Computed values

ordered Ca₃Mg₀.₅Cd₁.₅Al (#107)
functional: LAK
near-Fermi-level density of states (DOS, window half-width ≈ 0.4 eV): 0.540 states/eV per atom

Mg₄IrCu (#97)
functional: vdW-DF-cx
near-Fermi-level density of states (DOS, window half-width ≈ 0.4 eV): 0.285 states/eV per atom

HfMoSn2S8 (C2/m), at 2 GPa
functional: r2SCAN
near-Fermi-level density of states (DOS, window half-width ≈ 0.4 eV): 0.432 states/eV per atom

Mg₂CdSc₆In₃ (#12), +1.2% biaxial strain in the (100) plane
functional: r2SCAN
near-Fermi-level density of states (DOS, window half-width ≈ 0.4 eV): 0.809 states/eV per atom
energy relative to the unstrained structure: 2.350 meV atom⁻¹
average in-plane stress (σxx + σyy)/2 (tensile > 0): 1.211 GPa

WSTe (#216), on the lattice of SnSTe
functional: PBEsol
near-Fermi-level density of states (DOS, window half-width ≈ 0.4 eV): 0.802 states/eV per atom

Hf₁₀PbSi (#12)
functional: HSE12s
near-Fermi-level density of states (DOS, window half-width ≈ 0.4 eV): 0.674 states/eV per atom

ordered In₀.₅Al₀.₅BSb₂ (#25)
functional: r²SCAN+SOC
near-Fermi-level density of states (DOS, window half-width ≈ 0.4 eV): 0.074 states/eV per atom

ScFeAu₄ (#123)
functional: r2SCAN
remark: doubtful: the run may have ended in a false, metastable or unconverged electronic or spin state
near-Fermi-level density of states (DOS, window half-width ≈ 0.4 eV): 0.514 states/eV per atom
spin polarization near the Fermi level: -33.68 %
highest Gamma-point phonon wavenumber of the calculated cell: 255.2 cm^-1
max. atomic spin moment ms: 3.439 Bohr magnetons

MoAs (#187)
functional: LAK
near-Fermi-level density of states (DOS, window half-width ≈ 0.4 eV): 0.422 states/eV per atom

L12 Co₃Al
functional: optB88-vdW
near-Fermi-level density of states (DOS, window half-width ≈ 0.4 eV): 1.537 states/eV per atom
spin polarization near the Fermi level: -66.56 %
max. atomic spin moment ms: 1.299 Bohr magnetons

MoAl₅ (#182)
functional: TPSS
near-Fermi-level density of states (DOS, window half-width ≈ 0.4 eV): 0.199 states/eV per atom

delta-YH₂
functional: r²SCAN+D3(BJ)-ATM
near-Fermi-level density of states (DOS, window half-width ≈ 0.4 eV): 0.213 states/eV per atom
intraband plasma frequency ωp (isotropic average): 4.772 eV
orientationally averaged ρλ figure of merit: 14.97 10⁻¹⁶ Ω m²
experiment: YH2 (Fm-3m): plasma energy = 4.45 eV (film, ellipsometry)

TiTe₃ (#11)
functional: rVV10
near-Fermi-level density of states (DOS, window half-width ≈ 0.4 eV): 0.418 states/eV per atom
G_VRH: 13.19 GPa
polycrystalline Young's modulus (Hill): 35.24 GPa
highest Gamma-point phonon wavenumber of the calculated cell: 237.1 cm^-1
ν_VRH: 0.336

Sr2Ni2InSn5 (Amm2)
functional: PBEsol
near-Fermi-level density of states (DOS, window half-width ≈ 0.4 eV): 0.366 states/eV per atom
highest Gamma-point phonon wavenumber of the calculated cell: 232.4 cm^-1

Ti₃C₂As (#194)
functional: r2SCAN
near-Fermi-level density of states (DOS, window half-width ≈ 0.4 eV): 0.419 states/eV per atom

Ti₃VNiZn (#44)
functional: r2SCAN
near-Fermi-level density of states (DOS, window half-width ≈ 0.4 eV): 0.918 states/eV per atom
highest Gamma-point phonon wavenumber of the calculated cell: 313.9 cm^-1

ordered YHf₀.₇₅Zr₀.₂₅Pb (#12)
functional: PBEsol
near-Fermi-level density of states (DOS, window half-width ≈ 0.4 eV): 1.121 states/eV per atom
G_VRH: 34.26 GPa
polycrystalline Young's modulus (Hill): 89.42 GPa
ν_VRH: 0.305
polycrystalline P-wave velocity: 3.526 km/s
polycrystalline transverse sound velocity: 1.867 km/s

Sc₆YN₇ (#139)
functional: LDA
near-Fermi-level density of states (DOS, window half-width ≈ 0.4 eV): 0.046 states/eV per atom

NiCu (#59)
functional: r²SCAN+rVV10
near-Fermi-level density of states (DOS, window half-width ≈ 0.4 eV): 0.898 states/eV per atom
spin polarization near the Fermi level: -61.55 %
max. atomic spin moment ms: 0.573 Bohr magnetons

GaAl7N4Sb4 (R3m)
functional: HSE06
near-Fermi-level density of states (DOS, window half-width ≈ 0.4 eV): 0.192 states/eV per atom

TiNb₂Ni₂Ru (#139)
functional: optB86b-vdW
near-Fermi-level density of states (DOS, window half-width ≈ 0.4 eV): 0.849 states/eV per atom

TiTa3Zr2N6 (R32)
functional: BLYP
near-Fermi-level density of states (DOS, window half-width ≈ 0.4 eV): 0.422 states/eV per atom

ordered Fe₂Sb₀.₅As₀.₅ (#74)
functional: r2SCAN
near-Fermi-level density of states (DOS, window half-width ≈ 0.4 eV): 0.497 states/eV per atom
spin polarization near the Fermi level: -28.21 %
max. atomic spin moment ms: 2.990 Bohr magnetons

B1 ScN
functional: revTPSS
near-Fermi-level density of states (DOS, window half-width ≈ 0.4 eV): 0.037 states/eV per atom

PtPdNi₄ (#216)
functional: HSE06
remark: doubtful: the run may have ended in a false, metastable or unconverged electronic or spin state
near-Fermi-level density of states (DOS, window half-width ≈ 0.4 eV): 0.456 states/eV per atom
spin polarization near the Fermi level: -56.80 %
max. atomic spin moment ms: 0.888 Bohr magnetons

Zr2Mo (Fmmm)
functional: OFR2
near-Fermi-level density of states (DOS, window half-width ≈ 0.4 eV): 1.438 states/eV per atom

LuScIn4S8 (C2/m), -3% biaxial strain in the (010) plane
functional: HSE06
near-Fermi-level density of states (DOS, window half-width ≈ 0.4 eV): 0.336 states/eV per atom
energy relative to the unstrained structure: 9.594 meV atom⁻¹
average in-plane stress (σxx + σyy)/2 (tensile > 0): -1.950 GPa

Hf₆Mo₃TlIn₂ (#65)
functional: LAK
near-Fermi-level density of states (DOS, window half-width ≈ 0.4 eV): 0.477 states/eV per atom

Ru₃WO₈ (#71)
functional: r2SCAN
near-Fermi-level density of states (DOS, window half-width ≈ 0.4 eV): 0.445 states/eV per atom

GdCoSi₃ (#42)
functional: HISS
near-Fermi-level density of states (DOS, window half-width ≈ 0.4 eV): 0.217 states/eV per atom
spin polarization near the Fermi level: 3.02 %
max. atomic spin moment ms: 7.068 Bohr magnetons

Fe₆Sn₃Si₂Ge (#71)
functional: AM05
near-Fermi-level density of states (DOS, window half-width ≈ 0.4 eV): 0.756 states/eV per atom
mixing enthalpy with respect to Fm3̄m Fe₂SnGe and Fm3̄m Fe₂SnSi: 4.723 meV atom⁻¹

Y₆InBiO₂ (#225)
functional: LDA
near-Fermi-level density of states (DOS, window half-width ≈ 0.4 eV): 0.777 states/eV per atom
mixing enthalpy with respect to Pm3̄m Y₃InO and Pm3̄m Y₃BiO: 4.956 meV atom⁻¹